First-principles data

an optimally tuned hybrid with spin-orbit coupling run on monoclinic La2Ti2O7, on the r2SCAN structure finished: calculated band gap = 4.80 eV [measured: band gap 3.8 eV (monoclinic perovskite)]
B3LYP run on rock-salt CsH (Fm-3m) finished: calculated band gap = 3.80 eV [measured: band gap 4.4 eV (at zero pressure)]
mTASK run on LiCu3TiS4 (P-43m), on the r2SCAN structure finished: calculated band gap = 2.09 eV [measured: band gap 2.23 eV (powder, diffuse reflectance)]
HSE06 run on chalcopyrite AgGaSe2 (I-42d) finished: calculated band gap = 1.40 eV [measured: band gap 1.8 eV]